Calculated properties

compound & symmetry & system & functional & remark & result & lab value \\
\hline
CdSeO3 & R-3 & - & HSE06 hybrid DFT & - & computed E$_g$^dir 4.38 eV & - \\
Cs$_2$HBr$_3$Cl$_2$ & C2/m & - & r2SCAN meta-GGA & - & magnetization M 0.00 Bohr magnetons per atom & - \\
CaHgOCl2 & P21/m & - & r²SCAN+rVV10 & - & computed E$_g$^dir 3.52 eV & - \\
NiGa$_5$ & I4/mcm & - & r2SCAN meta-GGA & - & bulk modulus 91 GPa & - \\
NaLuHg$_2$O$_4$ & C2/c & - & r2SCAN meta-GGA & - & ΔE$_f$ -1.77 eV atom⁻¹ & - \\
vacancy-ordered double perovskite cesium hexabromostannate & - & - & r2SCAN meta-GGA & - & ε$_∞$ 3.38 & - \\
LiBiO$_2$ & C2/c & - & r2SCAN meta-GGA & - & ΔE$_f$ -1.60 eV atom⁻¹ & - \\
LiNi$_3$Sn$_2$ & P6/mmm & - & DFT (PBEsol) & - & line resistivity at 8 nm linewidth and 300 K (square cross-section) 11.7 micro-ohm cm & - \\
AgFeSe2 & P-4m2 & - & r²SCAN+rVV10 & - & V/N 23.6 A^3/atom & - \\
KAg$_3$O$_2$ & Ima2 & temperature: 300 & r2SCAN meta-GGA & - & maximum directional lattice thermal conductivity at room temperature from the Boltzmann transport equation with r2SCAN 1.93 W/m-K; lattice contribution to the thermal conductivity along the least conducting axis at room temperature, calculated by solving the BTE with the r²SCAN functional 0.96 W/m-K; highest-to-lowest directional ratio of lattice thermal conductivity κ$_l$ at room temperature obtained by solving the BTE with r2SCAN force constants 2.02; direction-averaged phonon thermal conductivity of the isotopically pure crystal at room temperature from the Boltzmann transport equation with r2SCAN 1.54 W/m-K; mean relative phonon linewidth at room temperature (r2SCAN) 3.1 %; relative coherence contribution to the lattice thermal conductivity at room temperature (r2SCAN) 14 % & - \\
sodium metaborate (NaBO$_2$) & R-3c & - & r2SCAN meta-GGA & - & V/N 10.7 A^3/atom & volume = 11.08 Å³/atom (diffraction) \\
BeP2O6 & P43212 & gap: G0W0 & the Bethe-Salpeter equation (on r²SCAN's bands) & - & Bethe-Salpeter binding energy E$_b$ of the first singlet exciton 1.187 eV; energy difference ΔE between the first non-dark singlet state and the lowest singlet state 0.000 meV; ΔE$_{ST}$ 201.2 meV & - \\
Pb2SnBr6 & C2/m & - & r²SCAN+rVV10 & without LO-TO splitting & highest-frequency Γ mode without LO–TO splitting 153 cm-1 & - \\
Zr2PSe2 & R-3m & - & r²SCAN+rVV10 & - & V/N 22.4 A^3/atom & - \\
marcasite-type iron diphosphide & - & temperature: 600, doping: 21 & r2SCAN meta-GGA & - & two-signed Seebeck coefficient at 600 K 0 uV/K & - \\
Li$_3$Cu$_2$P$_2$ & P-4m2 & wavelength: 633, thickness: 10 & PBEsol, from the optical spectrum & - & Drude plasma energy ħω_p 4.67 eV & - \\
Hf$_3$Zr$_3$TcBi$_2$ & P-62m & - & r2SCAN meta-GGA & - & ΔE$_f$ -0.35 eV atom⁻¹ & - \\
Cs$_2$NaAl$_3$F$_{12}$ & R-3m & - & r2SCAN meta-GGA & - & ε$_∞$ 2.04 & - \\
Na$_3$Sc(BO$_3$)$_2$ & P-1 & - & r2SCAN meta-GGA & without LO-TO splitting & highest-frequency Γ mode without LO–TO splitting 1247 cm-1 & - \\
NaMgZn3P3 & R3m & - & PBEsol, averaged at 300 K & - & average hole effective mass 0.58 m_0 & - \\
Sc2Mg2HgCd3 & R3m & - & DFT (PBEsol) & - & magnetization M 0.00 Bohr magnetons per atom & - \\
TeCl & Cm & - & r²SCAN+D4 & - & crystallographic density D$_x$ 4.37 g/cm³ & - \\
Li$_5$H$_4$F & R3m & - & r2SCAN meta-GGA & - & ε$_∞$ 2.72; lowest optical phonon frequency at Γ 115 cm-1; maximum zone-center phonon frequency with LO-TO splitting 1161 cm-1; average frequency of the IR-active modes 511 cm-1 & - \\
Cs$_2$ScGaCl$_6$ & Fm-3m & - & the Bethe-Salpeter equation (on r²SCAN's bands) & - & Bethe-Salpeter binding energy E$_b$ of the first singlet exciton 0.641 eV; ΔE$_{ST}$ 198.8 meV & - \\